Calculated properties

| Crystal | Symmetry | System | observed | Method | Result |
|---|---|---|---|---|---|
| ReMo2WS8 | P-6m2, No. 187 | - | - | PBE+D3(BJ) | length of lattice vector a 3.148 Å; cell length c 24.02 Å; density 6.593 g cm⁻³; mean distance to the closest neighbouring atom 2.401 Å |
| LiInO2 | I41/amd | -2% uniaxial strain along [001] | unstrained LiInO2 (tetragonal, α-LiFeO2 type, I41/amd): a = 4.316, c = 9.347 Å (X-ray diffraction) | DFT (PBEsol) | length of lattice vector a 4.353 Å; cell length c 9.099 Å; density 5.923 g cm⁻³; mean distance to the closest neighbouring atom 2.167 Å; min. O–1NN distance 2.164 Å; maximum first-shell O–neighbour separation r_max 2.179 Å |
| ordered Hf0.25Ti0.75O2 | Pmmm, No. 47 | - | - | r2SCAN meta-GGA | length of lattice vector a 3.034 Å; lattice constant b 6.573 Å; cell length c 6.596 Å; density 5.683 g cm⁻³; mean distance to the closest neighbouring atom 1.970 Å |
| Cu3PS4 (copper thiophosphate) | Pmn21, No. 31 | - | a = 7.282, b = 6.339, c = 6.075 Å (diffraction, on the paper's own axes) | DFT (PBEsol) | length of lattice vector a 7.163 Å; lattice constant b 6.238 Å; cell length c 5.990 Å; density 4.341 g cm⁻³; mean distance to the closest neighbouring atom 2.151 Å; min. Cu–1NN distance 2.239 Å |
| WMo7N8 | Cm | at 6 GPa | - | DFT (PBE) | length of lattice vector a 9.894 Å; lattice constant b 5.695 Å; cell length c 5.650 Å; density 10.09 g cm⁻³; mean distance to the closest neighbouring atom 2.144 Å; min. W–1NN distance 2.160 Å |
| ordered Ga0.5Al0.5N | P3m1, No. 156 | - | - | DFT (PBEsol) | length of lattice vector a 3.147 Å; cell length c 15.28 Å; density 4.743 g cm⁻³; mean distance to the closest neighbouring atom 1.910 Å; min. N–1NN distance 1.898 Å; maximum first-shell N–neighbour separation r_max 1.962 Å |
| TiPN3 | Amm2, No. 38 | - | - | DFT (PBEsol) | length of lattice vector a 2.813 Å; lattice constant b 5.317 Å; cell length c 8.502 Å; density 3.156 g cm⁻³; mean distance to the closest neighbouring atom 1.699 Å |
| CuCo5S8 | F-43m | +1% biaxial strain in the (111) plane | - | DFT (PBEsol) | length of lattice vector a 9.261 Å; density 5.141 g cm⁻³; mean distance to the closest neighbouring atom 2.175 Å; min. Cu–1NN distance 2.203 Å; maximum first-shell Cu–neighbour separation r_max 2.209 Å; strain component in the direction normal to (111) -1.097 % |